1. rhombohedral Cd1 Hg1 S1 Te1 (R3m): PBEsol average volume per atom 29.6 Å3/atom
2. cubic Bi2O3 (bismuth oxide) (Fd-3m): rev-vdW-DF2 average volume per atom 17.8 Å3/atom [expt.: Bi2O3 (P-421c): volume 16.88 Å³/atom (diffraction)]
3. monoclinic In1 Se4 V1 (P2_1/c), uniaxially strained by -0.5% along [010]: PBEsol average volume per atom 21.0 Å3/atom
4. trigonal C3 V1 W1 Zr1 (P3m1): PET-OMAD-S (machine-learned potential) average volume per atom 10.5 Å3/atom
5. monoclinic Mn2 S1 Te1 (P2_1/m), uniaxially strained by -0.8% along [001]: PBE average volume per atom 20.0 Å3/atom
6. orthorhombic Ir1 Si2 V1 (Pmc2_1): PBEsol average volume per atom 13.2 Å3/atom
7. rhombohedral Na1 O6 Sr3 V1 (R-3c): PBE+U average volume per atom 14.1 Å3/atom
8. orthorhombic As1 F8 Ta1 (Cmmm), under 1.5 GPa: MACE-MPA-0+D3(BJ) (machine-learned potential) average volume per atom 14.8 Å3/atom
9. tetragonal Fe2 Mn3 (I4/mmm): PET-OMat-S (machine-learned potential) (remark: not the ground state) average volume per atom 11.1 Å3/atom
10. rhombohedral Ga1 In2 O6 Y1 (R3), uniaxially strained by -2% along [1-100]: PET-OMat-S+D3(BJ) (machine-learned potential) average volume per atom 12.4 Å3/atom
11. tetragonal C1 N1 Ta1 Ti1 (P4/mmm): PET-MAD-S 1.6 (machine-learned potential) average volume per atom 10.4 Å3/atom
12. PdIr2GeSi2 (P4mm), at 4 GPa: PBEsol average volume per atom 13.9 Å3/atom